How well do first-principles methods describe BaEr2Se4 (Pnma)?

Density
- measured: 6.58 g/cm³ (CaFe2O4 type, X-ray)
- calculated, r2SCAN+rVV10: 6.68 g/cm³
- calculated, HSEsol: 6.8 g/cm³

Volume
- measured: 27.92 Å³/atom (100 K, diffraction)
- calculated, r2SCAN+rVV10: 27.99 Å³/atom
- calculated, HSEsol: 27.48 Å³/atom